| Crystal | Symmetry | Case | experimental value | Functional | Remark | Result |
|---|---|---|---|---|---|---|
| monoclinic GaIn$_2$PAs$_2$ | No. 8 | - | - | PBEsol+D3 | - | computed band-gap energy 0.00 eV |
| Hg2Zn3S5 | R3m | - | - | Stillinger-Weber (force field) | - | average volume per atom 21.8 A^3/atom |
| Hg2SSe | I-42d | - | - | PBEsol | - | average volume per atom 27.0 A^3/atom |
| orthorhombic ordered In$_{0.25}$Ga$_{0.5}$Al$_{0.25}$As | No. 25 | - | - | PET-OMAD-S (machine-learned potential) | without LO-TO splitting | highest Γ-point phonon frequency 360 cm-1 |
| TiP-type zirconium monoarsenide | - | at a pressure of 10 GPa | - | r2SCAN | - | DOS within ~0.2 eV of E$_F$ 0.284 states/eV per atom |
| monoclinic ordered KAlSe$_{1.5}$Te$_{0.5}$ | No. 5 | - | - | r2SCAN | - | frequency of the lowest Γ-point optical mode (negative values denote imaginary frequencies) 42.95 cm-1; mean electronic dielectric constant ε$_∞$ 4.439; static refractive index n(0) averaged over directions 2.107 |
| BaSnS3 | C2/m | - | - | r²SCAN+SOC | - | E$_{form}$ -1.30 eV per atom |
| Y2In2S | R-3m | - | - | HSE06 | - | E$_{form}$ -1.05 eV per atom |
| orthorhombic Sn$_3$Co$_6$NbZr$_2$ | No. 71 | - | - | r2SCAN | - | frequency of the lowest Γ-point optical mode (negative values denote imaginary frequencies) 108.8 cm-1 |
| tetragonal Hg$_2$GeTe$_4$ | No. 121 | - | Hg2GeTe4 (I-4): band gap 0.4 eV (polycrystal, Goldsmid-Sharp estimate from the measured Seebeck maximum) | SCAN0 | - | computed band-gap energy 1.72 eV |
| Rb2Zn2OSeS | Cm | - | - | GAM | - | static dielectric constant ε$_0$ 12.1 |
| PtPd2Mg | P4/mmm | - | - | PET-OMAD-S (machine-learned potential) | - | E$_{form}$ -0.51 eV per atom |
| tetragonal PdNbTa | No. 129 | - | - | HSE06 | - | average volume per atom 16.8 A^3/atom |
| tetragonal CoNiTa$_4$ | No. 97 | ε_[001] = +1%, uniaxial | - | r2SCAN | - | lattice parameter a 6.118 angstrom; unit cell dimension c 4.952 angstrom; D$_{calc}$ 15.08 g cm⁻³; mean nearest-neighbour (NN) spacing 2.565 angstrom; minimum distance from Co to its nearest neighbors 2.476 angstrom; maximum distance from Co to its first-shell neighbors 2.610 angstrom |
| orthorhombic GaPdCaSr | No. 38 | - | - | PET-OMat-S (machine-learned potential) | - | E$_{form}$ -0.57 eV per atom |
| monoclinic CaSbN | No. 11 | - | - | r2SCAN | - | lattice parameter a 4.947 angstrom; unit-cell parameter b 4.336 angstrom; unit cell dimension c 5.802 angstrom; D$_{calc}$ 4.695 g cm⁻³; mean nearest-neighbour (NN) spacing 2.146 angstrom; mean nearest-neighbour (NN) distance of calcium for a coordination number of 4 2.445 angstrom |
| SrPb3Se4 | Cmmm | on the lattice of SrPb3S4 | - | r2SCAN | - | frequency of the lowest Γ-point optical mode (negative values denote imaginary frequencies) 37.78 cm-1 |
| cubic perovskite barium metatitanate | - | - | band gap 3.41 eV (thermal gap from high-temperature equilibrium conductivity (above 600 C), conductivity minimum vs PO2) | PBEsol | - | computed band-gap energy 1.82 eV |
| monoclinic ordered Ga$_{0.5}$Al$_{0.5}$P$_{0.75}$Sb$_{0.25}$ | No. 5 | - | - | HSE06 | without LO-TO splitting | highest Γ-point phonon frequency 437 cm-1 |
| cubic Pt$_2$B | No. 225 | - | - | r2SCAN | - | DOS within ~0.2 eV of E$_F$ 0.238 states/eV per atom; Fermi-surface average of v$_F$ 11.56 10⁵ m/s; polarization-averaged intraband plasma energy 8.094 eV; orientation-averaged ρλ product 8.858 10⁻¹⁶ Ω m²; E − E(Pnnm) 55.25 meV per atom |
| cubic CdPd$_3$ | No. 221 | - | - | rev-vdW-DF2 | - | frequency of the lowest Γ-point optical mode (negative values denote imaginary frequencies) 129.3 cm-1 |
| tetragonal AgCaSi$_3$ | No. 107 | - | - | PBEsol | - | average volume per atom 18.4 A^3/atom |
| tetragonal Ir$_2$RuW | No. 119 | same cell size and shape as WRuNi$_2$ | - | HSE12s | - | DOS within ~0.2 eV of E$_F$ 0.441 states/eV per atom; Fermi-surface average of v$_F$ 6.614 10⁵ m/s |
| monoclinic ZrSn$_2$Se$_5$Te | No. 8 | - | - | rev-vdW-DF2 | doubtful: it includes the strain energy of another functional's geometry | E$_{form}$ -0.58 eV per atom |
| orthorhombic RuTa$_5$ | No. 65 | ε_[100] = +1.5%, uniaxial | - | HSE06 | - | average volume per atom 17.2 A^3/atom |
| monoclinic Co$_3$FeCa$_2$Si$_2$P$_2$ | No. 5 | - | - | r2SCAN | - | mean nearest-neighbour (NN) distance of cobalt for a coordination number of 4 2.234 angstrom; mean nearest-neighbour (NN) distance of iron for a coordination number of 4 2.211 angstrom |
| inverse perovskite InSc$_3$N | - | - | - | PBEsol | - | ρ(300 K) 19.4 μΩ cm |
| Pd4Se | P-421c | -3% biaxial strain in the (001) plane, other dimensions held | - | PET-OMat-S (machine-learned potential) | without LO-TO splitting | highest Γ-point phonon frequency 248 cm-1 |
| orthorhombic PdV$_2$Si$_2$ | No. 71 | - | - | PBEsol | without LO-TO splitting | highest Γ-point phonon frequency 520 cm-1 |
| hexagonal Al$_3$CuNi$_2$Y$_3$ | No. 189 | - | - | TM | - | DOS within ~0.2 eV of E$_F$ 0.680 states/eV per atom |
| monoclinic Rh$_2$PtIr | No. 10 | - | - | HSE06 | - | average volume per atom 14.0 A^3/atom |
| trigonal Sr$_2$SCl$_2$ | No. 164 | same cell size and shape as Ca$_2$SCl$_2$ | - | optB88-vdW | - | frequency of the lowest Γ-point optical mode (negative values denote imaginary frequencies) 94.18 cm-1 |